First-principles data

MACE-MPA-0 (machine-learned potential) run on Mg5HgO6 (space group P4/mmm) finished: volume = 11 Å³/atom
HSE06 run on ZnSiO₃ (space group R3c, no. 161) finished: electron effective mass = 0.34 m_e
r²SCAN run on CaCoOS (space group Cmc21), +4.5% shear strain between [010] and [100] finished: highest zone-centre vibration of the computed cell = 645.9 cm⁻¹, largest spin moment on one atom = 2.253 μB, energy relative to the unstrained cell = 4.121 meV/atom, shear stress = 1.761 GPa [expt.: unstrained CaCoOS (P63mc): ordered moment = 2.72 μB (for Co, 8 K, neutron powder diffraction)]
PET-OMAD-S (machine-learned potential) run on GaAl2BN4 (space group I-42m), -3% biaxial strain in the (001) plane finished: mean lattice thermal conductivity at 300 K = 88.69 W/(m K), lattice thermal conductivity across the c axis at 300 K = 94.84 W/(m K), lattice thermal conductivity along the c axis at 300 K = 76.38 W/(m K), mean lattice thermal conductivity at 300 K with a single isotope of each element = 93.52 W/(m K)
HSE06 run on MoW₃O₁₂ (space group Cm, no. 8) finished: mean distance from W to its 6 nearest neighbours = 1.927 Å, mean distance from Mo to its 6 nearest neighbours = 1.925 Å
Stillinger-Weber (force field) run on Hg₃Zn₃S₄Se₂ (space group P3m1, no. 156) finished: elastic constant C44 = 24.14 GPa, Poisson's ratio (Hill average) = 0.335, longitudinal speed of sound in a polycrystal = 4.162 km/s, transverse speed of sound in a polycrystal = 2.072 km/s, elastic Debye temperature = 242.1 K
LAK run on L12 TaCo₃ (space group Pm3̄m, no. 221), (111) biaxial strain, ε = +1.6% finished: volume = 13 Å³/atom [expt.: unstrained TaCo3 (Pm-3m): volume = 12.36 Å³/atom (diffraction)]
PBEsol run on SrIrFeB₂ (space group I4̄m2, no. 119) finished: transverse speed of sound in a polycrystal = 2.658 km/s, elastic Debye temperature = 356.1 K
r2SCAN+D3(BJ) run on GeSnS₃Te (space group P3m1, no. 156), (0001) biaxial strain, ε = -0.5% finished: lowest optical phonon at the zone centre (negative if imaginary) = 26.07 cm⁻¹
PET-OMat-S (machine-learned potential) run on CaVO₃ (space group Cmcm, no. 63) finished: lowest optical phonon at the zone centre (negative if imaginary) = 67.84 cm⁻¹
revTPSS run on Si₃Ge₂Sn (space group Imm2, no. 44) finished: calculated band gap = 0.3 eV
PET-OMAD-S (machine-learned potential) run on SrCa₂Ga₄ (space group Immm, no. 71) finished: lowest optical phonon at the zone centre (negative if imaginary) = 68.08 cm⁻¹
SOGGA run on La2Au4ZnGaIn2 (space group C222) finished: density of states within about 0.2 eV of the Fermi level = 0.554 states/eV per atom
LAK run on Pd₂ZnAl (space group P4/mmm, no. 123) finished: density of states within about 0.2 eV of the Fermi level = 0.355 states/eV per atom, mean Fermi velocity = 8.413 10⁵ m/s
PET-OMAD-S (machine-learned potential) run on Sc₂PBi (space group P6₃/mmc, no. 194), (112̄0) biaxial strain, ε = +1% (remark: without LO-TO splitting) finished: highest zone-center phonon = 335 cm-1
PBEsol run on L12 PtPd₃ finished: volume = 15 Å³/atom
rVV10 run on SnS₂ (space group R3̄m, no. 166), uniaxial [11̄00] strain of +3% finished: volume = 24 Å³/atom
SevenNet-l3i5 (machine-learned potential) run on chalcopyrite AgInSe₂ (space group I4̄2d, no. 122) finished: volume = 29 Å³/atom [expt.: volume = 27.00 Å³/atom (diffraction)]
HSEsol run on PbGe4S2Se3 (space group R3m) finished: calculated band gap = 0.6 eV
HSE06 run on PdNi2Ga (space group P4/mmm) (remark: doubtful: it relaxed to a cell whose proportions differ from the given one's by over 8%) finished: density of states within about 0.2 eV of the Fermi level = 0.245 states/eV per atom, spin polarisation near the Fermi level = 4.26 %, largest spin moment on one atom = 0.772 μB
HISS run on wurtzite ZnO, +1% strain along the [11̄00] axis, no transverse cell relaxation finished: lowest optical phonon at the zone centre (negative if imaginary) = 104.7 cm⁻¹
PBEsol run on ScGaAl₂N₄ (space group P4̄2m, no. 111), (001) biaxial strain, ε = +1.5% finished: energy relative to the unstrained cell = 2.982 meV/atom, mean in-plane stress, positive in tension = 2.740 GPa
PBEsol run on InGa2AlSb4 (space group P-42m), +1% biaxial strain in the (001) plane finished: lowest optical phonon at the zone centre (negative if imaginary) = 42.93 cm⁻¹
PBEsol run on CrTiSi3C5 (space group P3m1), -0.5% biaxial strain in the (0001) plane (remark: without LO-TO splitting) finished: highest zone-center phonon = 820 cm-1
PBEsol run on Mg5S4Se (space group I4/mmm) (remark: without LO-TO splitting) finished: highest zone-center phonon = 347 cm-1
r2SCAN+D4 run on GaBrI₂ (space group P1̄, no. 2) (remark: doubtful) finished: hole mass (harmonic mean over directions) = 2.184 m_e
LDA run on Nb3Co2In3 (space group P-62m) finished: density of states within about 0.2 eV of the Fermi level = 0.817 states/eV per atom, spin polarisation near the Fermi level = -6.33 %, largest spin moment on one atom = 0.535 μB
HSE06 run on BiS₂ (space group C2/c, no. 15) (remark: without LO-TO splitting) finished: highest zone-center phonon = 482 cm-1
r2SCAN0 run on 2H delafossite AgAlO₂, (0001) biaxial strain, ε = +1% finished: calculated band gap = 3.9 eV [expt.: unstrained AgAlO2 (β, cristobalite type): band gap = 2.95 eV]
HSE06 run on Au₃Li (space group P4/mmm, no. 123) (remark: without LO-TO splitting) finished: highest zone-center phonon = 373 cm-1
r2SCAN+D3(BJ)-ATM run on BaHfF₆ (space group R3̄m, no. 166) finished: formation energy = -4.2 eV/atom
mTASK run on Sr₂PdSe (space group R3̄m, no. 166) finished: electron effective mass = 0.26 m_e